First-principles data

Q: What does DFT-r2SCAN give for rhombohedral magnesium chromate (R-3c)?
A: The magnetic moment is 0.00 μB per atom.

In the lab, CuAs2O4 (P42/mbc) shows a net moment of 0.15 μB/atom (at 1.85 K, by SQUID magnetometry, on randomly oriented crystals).
Task: estimate the DFT-r2SCAN result for CuAs2O4 (P42/mbc).
Answer: magnetic moment 0.14 μB per atom

Task: estimate the DFT-HSE06 result for orthorhombic Ca2CrO4 (Pbam) (remark: the magnetic order is undecided).
Answer: magnetic moment 0.29 μB per atom

Task: estimate the DFT-r2SCAN result for triclinic Y11Ta4TcO28 (P1) (remark: the magnetic order is undecided).
Answer: magnetic moment 0.09 μB per atom

Q: What does DFT-r2SCAN give for monoclinic TlSrVO5 (C2/c)?
A: The magnetic moment is 0.00 μB per atom.

Task: estimate the DFT-r2SCAN result for BaCd3Al2Si2O10F2 (C2).
Answer: magnetic moment 0.00 μB per atom

Task: estimate the r²SCAN+rVV10 result for monoclinic CuAlF6 (P21/c).
Answer: magnetic moment 0.00 μB per atom

Q: What does r²SCAN+rVV10 give for orthorhombic Li7Be4Mo9Si14N36 (Amm2)?
A: The magnetic moment is 0.00 μB per atom.

Q: What does DFT-r2SCAN give for hexagonal LaFe2Al3 (P6/mmm) (remark: the magnetic order is undecided)?
A: The magnetic moment is 0.92 μB per atom.

Task: estimate the DFT-r2SCAN result for tetragonal Ni2Cu2Zn3 (I4/mmm).
Answer: magnetic moment 0.00 μB per atom

Task: estimate the r²SCAN+rVV10 result for trigonal Pr2RuI2 (P-3m1) (remark: 4f moments left out).
Answer: magnetic moment 0.00 μB per atom

Task: estimate the r²SCANh result for tetragonal TlMg7Be8S16 (P-4).
Answer: magnetic moment 0.00 μB per atom